Computed values

## BeTe in P-3m1, #164
HSE06+D3 results
calculated density: 4.848 g/cm³
mean nearest-neighbour (NN) spacing: 2.437 Å
length of lattice vector a: 3.919 Å
unit-cell edge length c: 7.038 Å
mean distance between the tellurium site and the 4 closest atoms: 2.453 Å
measured: BeTe (zincblende, F-43m): density = 5.09 g/cm³ (calculated (X-ray) density)

## B2 PdAl in Pm-3m
DFT (PBEsol) results
remark: without LO-TO splitting
highest-frequency Γ mode without LO–TO splitting: 239 cm^-1

## Au2ZnGeTe4 in I-4
r2SCAN meta-GGA results
volume per atom: 29.9 A^3/atom

## PbHgSe<sub>2</sub> in R3m, #160
r2SCAN+rVV10 results
remark: without LO-TO splitting
highest-frequency Γ mode without LO–TO splitting: 172 cm^-1

## zincblende GaN in F-43m, #216, +1.5% uniaxial strain along [111]
MS-B86bl results
strain energy: 1.541 meV atom⁻¹
uniaxial stress (+ tensile, − compressive): 4.204 GPa

## RbY<sub>2</sub>TlS<sub>4</sub> in P-6m2, #187
HSE06 hybrid DFT results
ΔE<sub>f</sub>: -1.88 eV per atom

## Fe<sub>2</sub>CoGe in P4/mmm, #123, on the lattice of Fe2SiGe
r2SCAN meta-GGA results
net magnetic moment μ: 1.66 Bohr magnetons per atom
measured: unstrained Fe2CoGe (F-43m): saturation moment per atom = 1.25 μB (polycrystal, 5 K, SQUID magnetometry at 5 T)

## AgZnNO<sub>4</sub> in I-4, #82
HSE06 hybrid DFT results
calculated density: 4.704 g/cm³
mean nearest-neighbour (NN) spacing: 1.589 Å
length of lattice vector a: 5.090 Å
unit-cell edge length c: 6.847 Å
mean distance between the nitrogen site and the 4 closest atoms: 1.364 Å

## MoIr in P4/mmm, #123
HSE06 hybrid DFT results
ΔE<sub>f</sub>: -0.34 eV per atom

## VCoGe in P63/mmc, -2.4% biaxial strain in the (0001) plane
DFT-LDA results
remark: without LO-TO splitting
highest-frequency Γ mode without LO–TO splitting: 341 cm^-1

## Ti<sub>2</sub>As in P4/nmm, #129
DFT-LDA results
density of states N(E) averaged over approximately E<sub>F</sub> ± 0.2 eV: 0.664 states/eV per atom

## Tl<sub>2</sub>AlH<sub>5</sub> in P4/mmm, #123
DFT-LDA results
K<sub>0</sub>: 31 GPa